Calculated properties

* F6GeKRb (No. 156): PBE lattice constant a 5.865 Å, lattice constant c 4.931 Å, density 3.518 g/cm³, mean distance to the nearest neighbour 2.088 Å, shortest distance between two atoms 1.837 Å
* MnCoGe2 (P6/mmm): PBEsol lattice constant a 4.961 Å, lattice constant c 7.821 Å, density 7.743 g/cm³, mean distance to the nearest neighbour 2.420 Å, mean distance from Co to its 10 nearest neighbours 2.442 Å
* LiAlO2 (P41212): PBE lattice constant a 5.221 Å, lattice constant c 6.299 Å, density 2.550 g/cm³, mean distance to the nearest neighbour 1.819 Å, mean distance from Al to its 4 nearest neighbours 1.778 Å [experimental value: a = 5.169, c = 6.267 Å (γ), density 2.55 g/cm³ (γ)]
* δ-GaSe (P63mc), Fe substituting for Ga (site 1 of 4), 4.17% Fe: PBE+D3(BJ) lattice constant a 3.786 Å, lattice constant c 31.58 Å, mean distance from the doped site to its 4 nearest neighbours 2.405 Å, change in volume per atom -0.618 %
* Cd3MgO4 (No. 38), point defect Sb_Mg, sublattice concentration 1/4: r2SCAN lattice constant a 3.657 Å, lattice constant b 8.531 Å, lattice constant c 8.240 Å, mean distance from the doped site to its 4 nearest neighbours 2.108 Å, change in volume per atom 1.277 %
* BiO3Sc (No. 161), point defect Ti_Sc, sublattice concentration 1/6: PBEsol lattice constant a 5.711 Å, lattice constant c 14.10 Å, mean distance from the doped site to its 6 nearest neighbours 2.024 Å, change in volume per atom -1.771 %
* Cr2VAs2I2 (C2/m): PBEsol lattice constant a 13.46 Å, lattice constant b 3.801 Å, lattice constant c 6.778 Å, density 5.919 g/cm³, mean distance to the nearest neighbour 2.546 Å, β of the conventional cell 115.4 °
* sodalite-type Al6Ca4O12S (No. 217): PBE lattice constant a 9.096 Å
* ReSiZr (No. 157): r2SCAN lattice constant a 6.976 Å, lattice constant c 3.419 Å
* AlN2Ni6Tl (No. 123): PBEsol lattice constant a 3.782 Å, lattice constant c 7.607 Å
* Cu3Au-type Pt3V, point defect Ti_V, 12.5% Ti substitution: PBEsol lattice constant a 3.870 Å, mean distance from the doped site to its 12 nearest neighbours 2.741 Å, change in volume per atom 0.369 %
* cubic perovskite O3SrTi, vanadium atom occupying a titanium lattice site, 12.5% V substitution: PBEsol lattice constant a 3.883 Å, mean distance from the doped site to its 6 nearest neighbours 1.907 Å, change in volume per atom -0.737 %
* Ge2HfSi2Ti3 (No. 6): PBE lattice constant a 5.173 Å, lattice constant b 3.683 Å, lattice constant c 7.280 Å, β of the conventional cell 110.8 °
* As3In6PSb2 (No. 156), point defect Hg_In (site 1 of 6), 16.7% Hg substitution: PBE lattice constant a 4.039 Å, lattice constant c 21.14 Å, mean distance from the doped site to its 6 nearest neighbours 2.946 Å, change in volume per atom -0.836 %
* C4Nb3Zr (No. 166), point defect Sc_Nb (site 2 of 2), sublattice concentration 1/12: PBE lattice constant a 3.209 Å, lattice constant c 31.51 Å, mean distance from the doped site to its 6 nearest neighbours 2.287 Å, change in volume per atom 0.400 %
* Al2SSe, point defect P_Se in a sheet, sublattice concentration 1/9: PBE lattice constant a 3.686 Å, height between the outermost atoms 4.854 Å, mean distance from the doped site to its 3 nearest neighbours 2.316 Å, change in area per atom 0.396 %
* Al3Pt2 (No. 164): r2SCAN lattice constant a 4.209 Å, lattice constant c 5.195 Å [experimental value: a = 4.207, c = 5.173 Å (Ni2Al3 type, powder XRD with LaB6 standard)]
* MoSe2 (No. 194), point defect W_Mo, 1-in-8 doping, with -3% equibiaxial strain parallel to (0001): PBE+D3(BJ) lattice constant a 3.180 Å, lattice constant c 12.88 Å, mean distance from the doped site to its 6 nearest neighbours 2.514 Å, change in volume per atom 0.065 %
* NiTa6Zn (No. 200), point defect Cd_Zn, sublattice concentration 1/4: PBEsol lattice constant a 5.094 Å, mean distance from the doped site to its 12 nearest neighbours 2.916 Å, change in volume per atom 0.972 %
* PtSe3TeTi, point defect As_Te in a sheet, sublattice concentration 1/6: PBEsol lattice constant a 3.558 Å, lattice constant b 6.049 Å, height between the outermost atoms 3.503 Å, mean distance from the doped site to its 3 nearest neighbours 2.630 Å, change in area per atom -1.226 %
* Al2GaIn3N6 (No. 8): PBEsol lattice constant a 5.745 Å, lattice constant b 9.951 Å, lattice constant c 5.804 Å, density 5.854 g/cm³, mean distance to the nearest neighbour 1.958 Å, β of the conventional cell 109.3 °
* Ge5N8Si (No. 166), point defect Al_Ge (4-fold site), sublattice concentration 1/10: PBEsol lattice constant a 5.758 Å, lattice constant c 14.16 Å, mean distance from the doped site to its 4 nearest neighbours 1.897 Å, change in volume per atom 0.207 %
* GeSeSn2Te2 (No. 156), point defect As_Te (6-fold site), sublattice concentration 1/8: r2SCAN lattice constant a 4.228 Å, lattice constant c 11.22 Å, mean distance from the doped site to its 6 nearest neighbours 3.017 Å, change in volume per atom -2.798 %
* CdCl3K (No. 62): PBE lattice constant a 9.043 Å, lattice constant b 4.060 Å, lattice constant c 14.77 Å, density 3.159 g/cm³, mean distance to the nearest neighbour 2.734 Å, shortest distance between two atoms 2.535 Å [experimental value: density 3.33 g/cm³ (E24)]
* GeN4Si2 (No. 122), point defect C_N, sublattice concentration 1/16: PBE lattice constant a 6.612 Å, lattice constant c 6.711 Å, mean distance from the doped site to its 3 nearest neighbours 1.862 Å, change in volume per atom 1.153 %
* PbSiC2 (P3m1): PBEsol lattice constant a 3.392 Å, lattice constant c 16.91 Å
* CuS2Sn (No. 99): rev-vdW-DF2 lattice constant a 4.666 Å, lattice constant c 3.680 Å, density 5.106 g/cm³, mean distance to the nearest neighbour 2.450 Å, mean spacing of the layers 3.680 Å
* MgZnW2O8 (P2): PBEsol lattice constant a 4.683 Å, lattice constant b 5.698 Å, lattice constant c 4.930 Å
* C2SiTa3 (No. 194), point defect B_C, 25% B substitution: r2SCAN lattice constant a 3.201 Å, mean distance from the doped site to its 6 nearest neighbours 2.253 Å, change in volume per atom 1.399 %
* GePt4Si3 (No. 6), point defect Ga_Si (site 2 of 3), sublattice concentration 1/12: PBEsol lattice constant a 5.646 Å, lattice constant b 3.607 Å, lattice constant c 5.996 Å, mean distance from the doped site to its 8 nearest neighbours 2.674 Å, change in volume per atom 0.273 %
* CoH3Zr (No. 63): PBE lattice constant a 3.538 Å, lattice constant b 10.37 Å, lattice constant c 4.312 Å, density 6.431 g/cm³, mean distance to the nearest neighbour 1.750 Å, shortest distance between two atoms 1.616 Å [experimental value: a = 3.527, b = 10.463, c = 4.343 Å (powder, 298 K, diffraction, on the paper's own axes), density 6.5 g/cm³]
* NbS4W (No. 160), point defect Sb_Nb, sublattice concentration 1/4: PBE+D3(BJ) lattice constant a 3.267 Å, lattice constant c 35.76 Å, mean distance from the doped site to its 6 nearest neighbours 2.591 Å, change in volume per atom 3.414 %